| crystal | symmetry | case | experiment | theory | result |
|---|---|---|---|---|---|
| BeCdSi$_2$P$_4$ | I$\bar{4}$2m | - | - | HSE06 | cell volume per atom 18.7 Å³ per atom |
| hexagonal YGaO$_3$ | P6$_3$cm | - | - | a search for surface states (r2SCAN) | calculated in-gap extent of unoccupied surface states below the bulk CBM 0.00 eV; calculated extension of filled surface states into the gap from the valence band edge 0.35 eV; calculated part of the energy gap E$_g$ taken up by surface states 0.35 eV |
| Pb$_3$CdSe$_4$ | R$\bar{3}$m | - | - | HSE06 with spin-orbit coupling | calculated bandgap 0.46 eV |
| SrGaP | Pnma | - | - | r²SCAN | decomposition energy ΔE$_d$ (compound minus competing phases) 252 meV/atom; E$_{coh}$ 3.38 eV/atom; Fermi-level density of states 0.14 per eV per atom |
| L12 Pt3Pb | Pm-3m | (111) surface | - | r²SCAN | electron work function 4.77 eV |
| Y$_3$InO$_6$ | R$\bar{3}$ | - | Y1.5In0.5O3 (alloy, Ia-3): band gap = 4.7 eV (film, UV-vis transmission) | HSE06 | calculated minimum direct band gap 5.37 eV |
| Ho$_2$Ni$_3$Si$_5$ | Ibam | - | - | r²SCAN | modulus of rigidity 84 GPa; Young's modulus of elasticity 212 GPa |
| Co$_2$Ga | Pnma | - | - | r²SCAN | cell volume per atom 11.9 Å³ per atom |
| Be2PbSnP4 | I-4 | (100) surface | - | r²SCAN | E$_{surf}$ 0.83 J m-2 |
| Ta$_3$GaN | Cmcm | (130)-oriented surface | - | r²SCAN | r2SCAN molecular adsorption energy of H$_2$ -0.43 eV |
| Ho$_3$Cu$_7$Si$_4$ | C2/m | (20$\bar{1}$)-oriented surface | - | r²SCAN | E$_{surf}$ 1.44 J m-2 |
| TiWSi | P-62m | (21-31) surface | - | r²SCAN | E$_{surf}$ 2.60 J m-2 |
| MoO$_2$ | Pnma | - | - | r2SCAN+U | modulus of rigidity 78 GPa; Young's modulus of elasticity 205 GPa |
| Ba$_2$Ga$_3$Ge | Pmm2 | neutral missing gallium atom, Ga-rich growth conditions | - | r2SCAN+rVV10 | ΔE$_f$ 1.35 eV |
| ZnAs$_2$ | I4$_1$22 | (411)-oriented surface | - | r2SCAN+rVV10 | E$_{surf}$ 0.70 J m-2 |
| HoRh6GeSi3 | P-6m2 | - | - | r²SCAN | modulus of rigidity 91 GPa; Young's modulus of elasticity 239 GPa |